According to DD-r²SCANH with spin-orbit coupling, rhombohedral GeI2 (space group R-3) has a calculated VBM–CBM gap of 2.1 eV. When GeI2 (P-3m1) is measured, the band gap is 2.59 eV (optical measurement).

According to HSE06+D3, A-type Sc2O3 (spin-unpolarized) has a calculated VBM–CBM gap of 5.2 eV. In experiments on Sc2O3 (Ia-3), the band gap is 6.0 eV (approximate).

At the r2SCAN level, the (101) monoclinic Ba2Rh3In surface (space group Cm) shows a surface energy γ of 0.4 J m-2.

At the r2SCAN level, B1 AgBr shows a calculated VBM–CBM gap of 1.3 eV. In the lab, it shows a band gap of 2.5 eV (powder, UV-vis diffuse reflectance).

At the r2SCAN level, trigonal CsAuF6 (space group P3m1) shows a heat of formation of -1.7 eV atom⁻¹.

At the r2SCAN level, orthorhombic Ca2CdF6 (space group Immm) shows a net magnetization of 0.0 μB per atom.

According to PBEsol, an Al4As3Sb film of thickness 1.4 µm and doping density 3 × 10^16 cm^-3 has a mixing enthalpy ΔH_mix relative to the binaries of 27.3 meV/atom.

According to r2SCAN, tetragonal ZrPt5Ga2 (space group I4/mmm) has a mass per unit volume of 16.20 g cm⁻³, a decomposition energy ΔE_d (compound minus competing phases) of 62 meV/atom, a cohesive energy (E_coh) of 5.82 eV atom⁻¹ and a DOS(E_F) of 0.15 per eV per atom.